First-principles data

r2SCAN meta-GGA gives tetragonal ZnBe₃Te₄ (space group I4̄2m) a formation energy from the elements of -0.48 eV/atom.

r2SCAN meta-GGA predicts that monoclinic LaVN₃ (space group C2/m) has a formation energy from the elements of -1.16 eV/atom.

Boltzmann equation in r²SCAN+U gives inverse spinel NiFe₂O₄ (space group P4₁22) (temperature: 300) an average frequency-normalised phonon broadening at 300 K from r2SCAN+U Boltzmann transport calculations of 1.22 % and a wave-like tunneling fraction of the lattice thermal conductivity at 300 K from the Boltzmann transport equation with r2SCAN+U of 2.56 %.

r²SCAN+U gives triclinic Mg₂Co₃O₈ (space group P1̄) a volume of 9.7 Å³ per atom.

r2SCAN meta-GGA predicts that cubic CeO₂ (remark: without LO-TO splitting) has a maximum zone-center phonon frequency (no LO-TO splitting) of 435 cm^-1. In experiments on it, the highest zone-centre phonon is 464 cm⁻¹ (cubic fluorite, ceramic, 300 K, Raman scattering).

r2SCAN meta-GGA gives a (100)-oriented surface of orthorhombic CuZn₂InS₄ (space group Pmn2₁) a surface energy γ of 0.50 J/m².

r2SCAN meta-GGA predicts that a (100)-oriented surface of monoclinic Na₂Au₂Sn (space group C2/c) has a surface energy γ of 0.53 J/m².

r2SCAN meta-GGA predicts that orthorhombic ErFeC₂ (space group Amm2) has a B0 of 163 GPa.

a model fitted to full electron-phonon transport (PBEsol, on bands fitted to HSE06's) predicts that cubic Mg₃ZnO₄ (space group Pm3̄m) has an optimized power factor S²σ for electron doping (directional mean, model calibrated on full matrix elements) of 5.6 μW/(cm K²).

HSE06 hybrid DFT predicts that löllingite-type RuAs₂ has a static εr of 27.1.

r2SCAN meta-GGA predicts that trigonal Ta₂C (space group P3̄1m) has a formation energy from the elements of -0.64 eV/atom. In the lab, Ta2C (P-3m1) shows a formation enthalpy of -48.5 kcal/mol (298 K).

r2SCAN meta-GGA gives hexagonal Ti₃Si (space group P6₃/mmc) a vF (rms) of 2.37 10⁵ m/s, a Drude plasma frequency for E ∥ a of 2.51 eV, a b-axis plasma energy ħω_p of 2.51 eV and a plasma frequency along the c axis of 3.38 eV.

r2SCAN meta-GGA predicts that trigonal YCu₂P₂ (space group P3̄m1) has a vF (rms) of 5.68 10⁵ m/s, a Drude plasma frequency for E ∥ a of 4.86 eV, a b-axis plasma energy ħω_p of 4.86 eV and a plasma frequency along the c axis of 4.61 eV.

r2SCAN meta-GGA predicts that hexagonal ZrCoSn (space group P6̄2m) has a G of 78 GPa and a Young's modulus E of 197 GPa.

r²SCAN's bands fitted to HSE06's (with spin-orbit coupling) predicts that kesterite Cu₂BeSnS₄ (temperature: 600, bands: hse06, carriers: holes, doping: 19) has a band gap used in the calculation (HSE06 with spin-orbit coupling) of 1.75 eV.

G0W0@r²SCAN gives Zr3SnO8 (space group P2) (start: r²SCAN, carriers: holes) a single-shot GW effective mass of holes in the lightest direction of 1.91 m_0, a one-shot GW effective mass of holes in the heaviest direction of 6.03 m_0, an assured G0W0 hole DOS effective mass of 4.64 m_0, a G0W0 Fermi surface complexity factor for holes of 2.5 and an assured hole complexity factor (G0W0) of 2.1.

HSE06 hybrid DFT gives SrPb2(BO3)2 (space group P-3) a calculated Eg (direct) of 4.51 eV.

r²SCAN+U predicts that monoclinic Cu₂Ta₂O₇ (space group C2/c) has a formation energy from the elements of -2.23 eV/atom.

r2SCAN meta-GGA gives tetragonal Er₂Cu₂Pb (space group P4/mbm) a width of the photon-energy range with indefinite permittivity of 0.00 eV, a chroma C* of 6, a perceptual lightness L* of 78.9, an a* value of -3, a yellowness (b*) of 5 and a smallest eigenvalue of the plasma frequency tensor of 2.91 eV.

Boltzmann equation in PET-OMat, on a structure that the potential relaxed and DFT didn't gives cubic V₂SiO₄ (space group Fd3̄m) (temperature: 300) (remark: without scattering by spins) a κL along b at 300 K (BTE, MLIP) of 26.32 W/(m·K) and a lattice thermal conductivity κL in the c direction at 300 K from the phonon BTE with a machine learning interatomic potential of 26.32 W/(m·K).

MPB, on r²SCAN with the gap of HSE06 predicts that orthorhombic SrCaSn (space group Pnma) (remark: the shortest wavelength that was tried) has a shortest anomalous-dispersion wavelength λ_min of a waveguide of 2038 nm.

r2SCAN meta-GGA predicts that CrB-type VB (space group Cmcm) has a B0 of 288 GPa.

r2SCAN meta-GGA predicts that alpha-La₂S₃ has a G of 35 GPa and a Young's modulus E of 90 GPa.

r2SCAN meta-GGA predicts that tetragonal SnSe₂ (space group I4̄2d) has a formation energy from the elements of -0.39 eV/atom. As measured, SnSe2 (P-3m1) has a formation enthalpy of -125 kJ/mol (298 K).